DFT results

| formula | space group | system | expt. | method | remark | result |
|---|---|---|---|---|---|---|
| rhombohedral ordered Ge₀.₃₇₅Si₀.₆₂₅ | R3m | neutral Si on the Ge site (Si_Ge) (site 1 of 3), 32-atom host supercell, Ge-rich regime | - | rSCAN | doubtful: it includes the strain energy of another functional's geometry | formation energy E_f -0.08 eV |
| monoclinic ordered W₀.₅Mo₀.₅Si₂(100) surface | C2/m | 11.7 Å thick film | - | DFT (PBEsol) | - | mean NN distance 2.549 Å; slab thickness between the outermost nuclei 10.23 Å; shortest interatomic distance 2.511 Å |
| tetragonal iron monoselenide | P4/nmm | - | - | revPBE | doubtful | near-Fermi-level density of states (DOS, window half-width ≈ 0.2 eV) 0.758 states/eV per atom; mean magnitude of the group velocity on the Fermi surface 2.492 10⁵ m/s |
| hexagonal Ru₃LaB₂ | P6/mmm | substitutional C on the B site (C_B), site fraction 1/12 | - | DFT (PBE) | - | near-Fermi-level density of states (DOS, window half-width ≈ 0.4 eV) 0.699 states/eV per atom |
| hcp cobalt metal | P6₃/mmc | - | ordered moment = 1.71 μB (powder, for Co) | r2SCAN meta-GGA | - | near-Fermi-level density of states (DOS, window half-width ≈ 0.2 eV) 0.741 states/eV per atom; near-EF spin polarization -67.08 %; highest spin moment of any atom 1.838 μB |
| cubic hafnium oxysulfide(001) surface | P2₁3 | 11.3 Å thick film | - | HSE06@PBE | - | E_vac − E_CBM 2.43 eV |
| orthorhombic AlB₂P₂As | Imm2 | substitutional Si on the Al site (Si_Al), site fraction 1/5 | - | DFT (PBE) | doubtful: it includes the strain energy of another functional's geometry | ΔE_sub 1.12 eV |
| GeSSe | - | sheet | - | r2SCAN meta-GGA | - | IP 6.08 eV |
| rhombohedral Be₄CdS₃Se₂ | R3m | neutral Se on the S site (Se_S) (site 1 of 3), supercell size: 40 atoms | - | DFT (PBEsol) | - | average outward movement of the atoms coordinating the defect site 0.077 Å; maximum atomic displacement in the host lattice 0.087 Å |
| germanium | - | - | Poisson's ratio = 0.28, longitudinal speed of sound = 5.5 km/s (single crystal), transverse speed of sound = 3.18 km/s (298 K, quasi-isotropic), Debye temperature = 374 K (diamond, 300 K) | AM05 | - | Poisson's ratio (Voigt–Reuss–Hill average) 0.211; polycrystalline longitudinal sound velocity 4.968 km s⁻¹; isotropic aggregate VS 3.006 km s⁻¹; Debye temperature from elastic wave velocities 346.6 K |
| rhombohedral Hf₅CN₄ | R3̄m | neutral B at an interstitial site (Bᵢ), supercell size: 30 atoms | - | DFT-LDA | - | near-Fermi-level density of states (DOS, window half-width ≈ 0.4 eV) 0.245 states/eV per atom |
| tetragonal AlRu₂Ta(110) surface | P4/mmm | 6.5 Å thick film | - | DFT (PBE) | - | near-Fermi-level density of states (DOS, window half-width ≈ 0.2 eV) 0.746 states/eV per atom |
| hexagonal Mg₂PCl(112̄0) surface | P6̄m2 | 9.0 Å thick film | - | DFT (PBEsol) | - | surface energy γ 0.20 J m⁻² |
| rhombohedral BiSbTe₃ | R3m | sheet, 1L nanosheet | - | PBE+D3(BJ) | - | IP 5.10 eV |
| BiCuSeO | P4/nmm | neutral Se vacancy, 32-atom cell, from the pure elements | - | SCAN | doubtful: it includes the strain energy of another functional's geometry | formation energy E_f 2.75 eV |
| trigonal In₂BAs₃ | P3m1 | neutral As vacancy defect (Vac_As) (next to 1 B), 24-atom supercell, +3% in-plane biaxial strain, (0001)-oriented in the ordered crystal's frame | - | PBE+D3(BJ) | - | near-Fermi-level density of states (DOS, window half-width ≈ 0.4 eV) 0.208 states/eV per atom |
| trigonal AlCuNCl | P3m1 | - | - | SevenNet-l3i5+D3(BJ) (machine-learned potential) | - | wavenumber of the lowest-lying optical phonon at the Brillouin zone centre (negative if imaginary) 77.66 cm^-1 |
| BeAgGaS3 | P-1 | (100) surface, 14.6 Å film | - | DFT (PBE) | - | E_vac − E_CBM 5.30 eV |
| trigonal ordered Mg₀.₅Cd₀.₅Se | P3m1 | substitutional Sb on the Se site (Sb_Se) (next to 3 Cd and 1 Mg), site fraction 1/18 | - | r2SCAN meta-GGA | - | lattice parameter a 4.281 Å; c 7.033 Å; doped-site bond distance d_avg, averaged over the 4 nearest neighbours 2.768 Å; ΔV_atom/V_atom 1.185 % |
| orthorhombic indium gallium zinc oxide | Imma | neutral O vacancy defect (Vac_O) (next to 1 Ga, 2 In and 1 Zn), 28-atom host supercell, chemical potentials taken from the elemental phases | - | DFT-LDA | doubtful: it includes the strain energy of another functional's geometry | formation energy E_f 4.75 eV |
| 4H-SiC | P63mc | - | SiC (24-layer polytype, R3m): volume = 10.37 Å³/atom (diffraction) | PET-MAD-S 1.6 (machine-learned potential) | - | cell volume per atom 10.4 Å³/atom |
| orthorhombic BiInAg | Imm2 | - | - | RPBE | - | near-Fermi-level density of states (DOS, window half-width ≈ 0.2 eV) 0.439 states/eV per atom; mean magnitude of the group velocity on the Fermi surface 9.278 10⁵ m/s |
| monoclinic HfSSe | P2₁/m | sheet, layer count 2 | - | optB88-vdW | doubtful: the result may have an error that comes from the set-up or the analysis | me* 0.41 m_e |
| monoclinic Ga₃InSe₂S₂ | Pm | sheet, 1L nanosheet | - | PBE+D3(BJ) | - | E_vac − E_CBM 3.98 eV |